We ran optB88-vdW on delta-Er2S3 (P21/m) and found that its mean atomic volume is 23.1 Å3/atom. When it is measured, the volume is 22.95 Å³/atom (diffraction). We ran vdW-DF-cx on cubic Al2Ce (No. 227) and found that its mean atomic volume is 20.6 Å3/atom. As measured, it has a volume of 21.74 Å³/atom (diffraction). We ran DFT (PBE) on α-Na2B4O7 and found that its mean atomic volume is 11.9 Å3/atom. When Na2B4O7 (P-1) is measured, the volume is 11.34 Å³/atom (298 K, diffraction). We ran OFR2 on Ti2GaN (P63/mmc) and found that its mean atomic volume is 12.7 Å3/atom.